Simulation summary

With MVS, we obtain for MgZn2S2Te [Imm2] a conduction-band effective mass of 0.26 m0.
Calculations on palmierite-type Ba3Nb2O8 [R-3m] with r2SCAN yield a V/N of 17.4 Å3/atom. Measurements on Ba3Nb2O8 (R-3m) find a volume of 17.29 Å³/atom (diffraction).
With HSE06, we obtain for ThCr2Si2-type SrCo2Si2 [I4/mmm] (-1% biaxial strain in the (001) plane) (remark: without LO-TO splitting) a maximum zone-center phonon frequency (no LO-TO splitting) of 419 cm⁻¹.
With HISS, we obtain for NbV2Al3 [C2/m] a density of states N(E) averaged over approximately EF ± 0.2 eV of 0.364 states/eV per atom.